- ordered AlSe$_{0.75}$S$_{0.25}$ (space group P3m1), -1% isotropic strain within the (0001) plane: PET-OMAD-S+D3(BJ) (machine-learned potential) volume per atom 22.2 Å^3/atom
- ordered MnZr$_{0.5}$Ti$_{0.5}$O$_{3}$ (space group R3), +0.75% isotropic strain within the (0001) plane: rigid-ion Morse (force field) volume per atom 12.0 Å^3/atom
- LaPt$_{2}$GeSn (space group Pmm2): PET-OMat-S (machine-learned potential) volume per atom 21.6 Å^3/atom
- PrPtNiGa2 (space group P21/c): DFT (PBE) volume per atom 19.2 Å^3/atom
- Sn4SiGe3 (space group P3m1), +1.5% biaxial strain in the (0001) plane: DFT (PBEsol) volume per atom 28.7 Å^3/atom
- YFe3Sn2 (space group P-62m): DFT (PBE) volume per atom 18.2 Å^3/atom
- Ta2NbSi6 (space group C222), -0.8% biaxial strain in the (100) plane: PET-OMat-S (machine-learned potential) volume per atom 14.6 Å^3/atom
- PtSnHfSe$_{6}$ (space group P3m1), +2% axial strain in the [1$\bar{1}$00] direction: SevenNet-0+D3(BJ) (machine-learned potential) volume per atom 23.6 Å^3/atom
- A15 SnNb$_{3}$ (space group Pm$\bar{3}$n): DFT (PBE) volume per atom 18.8 Å^3/atom [measured: volume = 18.33 Å³/atom (diffraction)]
- Al$_{2}$NiTa (space group I$\bar{4}$m2), -3% axial strain in the [001] direction: DFT (PBE) volume per atom 14.7 Å^3/atom
- YFeO3 (space group Pm-3m): PBE+U (remark: doubtful) volume per atom 11.8 Å^3/atom [measured: YFeO3 (Pnma): volume = 11.19 Å³/atom (diffraction)]
- K2NaCr8O17 (space group Cm): PBE+U volume per atom 12.5 Å^3/atom